DFT results

* NbSeTe, two-dimensional (2D) nanosheet: GGA-PBEsol theoretical band gap 0.00 eV
* WMo3Ru12 intermetallic (Pmm2), uniaxial [001] strain of -3%: DFT-LDA theoretical band gap 0.00 eV
* 3C-gallium phosphide, biaxially strained by +1.6% in the (001) plane: HSE06@PBE theoretical band gap 2.04 eV; vs experiment: unstrained GaP (F-43m): band gap = 2.26 eV (300 K)
* carbon, two-dimensional (2D) nanosheet, under an in-plane biaxial strain of -0.5%: HSE theoretical band gap 0.00 eV